ordered Cd2Se0.5S0.5Po [I-4, no. 82] by r2SCAN => E_f -0.56 eV/atom
D022 VAl3 [I4/mmm], +0.5% biaxial strain in the (110) plane by PBEsol => DOS within ~0.2 eV of E_F 0.253 states/eV per atom, average Fermi velocity 2.005 10⁵ m/s, E_strained − E_unstrained 0.743 meV per atom, half-trace of the in-plane stress tensor (compression negative) 1.624 GPa
InAs [P4/nmm, no. 129] by r2SCAN+rVV10 (remark: without LO-TO splitting) => ω_max(Γ) 190 cm-1; vs experiment: InAs (F-43m): highest zone-centre phonon = 221.8 cm⁻¹ (polycrystal, 295 K, micro-Raman)
ordered Cd0.75Zn0.25S0.5Te0.5 [P3m1, no. 156], at 6 GPa by r2SCAN => frequency of the lowest Γ-point optical mode (negative values denote imaginary frequencies) 10.90 cm-1